DFT results

ordered TiW<sub>0.5</sub>Mo<sub>0.5</sub>S<sub>4</sub> in P3m1 was studied in DFT (PBE), where its theoretical energy band gap equals 0.00 eV. PtS<sub>4</sub>Ti in P2/m (on the lattice of HfPtS4) was studied in GW (G₀W₀@PBE), where its theoretical energy band gap equals 1.13 eV. Within GW (G₀W₀@PBE), rock-salt lead sulfide (+1.2% shear strain between [001] and [110]) is found to have a theoretical energy band gap of 0.71 eV. Measurements on unstrained PbS (Fm-3m) find a band gap of 0.41 eV (bulk). Within hybrid DFT (HSE06), ordered Ge<sub>0.25</sub>Si<sub>0.75</sub> in P3m1 (-2% biaxial strain in the (10-10) plane) is found to have a theoretical energy band gap of 0.64 eV. anti-CdCl2-type cesium oxide was studied in hybrid DFT (HSE06), where its theoretical energy band gap equals 1.94 eV. When it is measured, the band gap is 2.0 eV (approximate). Within LAK, Al<sub>2</sub>Te<sub>3</sub> (aluminum telluride) in P-3m1 is found to have a theoretical energy band gap of 0.00 eV. Experimentally, Al2Te3 (phase not stated) has a band gap of 2.5 eV. Within PBE0@PBE, CO<sub>6</sub>Si<sub>2</sub> in C2 is found to have a theoretical energy band gap of 9.22 eV. AlAs<sub>3</sub>B<sub>2</sub> in P3m1 was studied in DFT (PBE) (remark: doubtful: so small a gap may close between the k-points), where its theoretical energy band gap equals 0.07 eV. Within DFT (PBE), CuAu-ordered GaP<sub>0.5</sub>As<sub>0.5</sub> in P-4m2 is found to have a theoretical energy band gap of 0.69 eV. In experiments on GaP0.5As0.5 (alloy, F-43m), the band gap is 2.0 eV (300 K). BiBrMn<sub>2</sub> in P3m1 (on the lattice of Mn2BiCl) was studied in RPBE, where its theoretical energy band gap equals 0.45 eV. Within DFT (r2SCAN), BaGaIn<sub>2</sub>NaP<sub>4</sub> in P-42m (-1.5% uniaxial strain along [001]) is found to have a theoretical energy band gap of 0.00 eV. Within GW (G₀W₀@PBE), rutile hafnium oxide in P4<sub>2</sub>/mnm is found to have a theoretical energy band gap of 5.57 eV. In the lab, HfO2 (monoclinic, P21/c) shows a band gap of 5.8 eV. Cu2CdSnTe2S2 in Fmm2 (+3% biaxial strain in the (001) plane) was studied in HSE06+D3(BJ)-ATM, where its theoretical energy band gap equals 0.53 eV. GeO<sub>4</sub>Ti in P-42<sub>1</sub>m (-2.25% biaxial strain in the (001) plane, other dimensions held) was studied in revTPSS, where its theoretical energy band gap equals 1.69 eV. Cs<sub>2</sub>HgO<sub>2</sub> in I4/mmm (-1% biaxial strain in the (001) plane) was studied in SCAN, where its theoretical energy band gap equals 2.49 eV. Within hybrid DFT (HSE06), In<sub>2</sub>O<sub>5</sub>Pb<sub>2</sub> in Ima2 is found to have a theoretical energy band gap of 2.35 eV.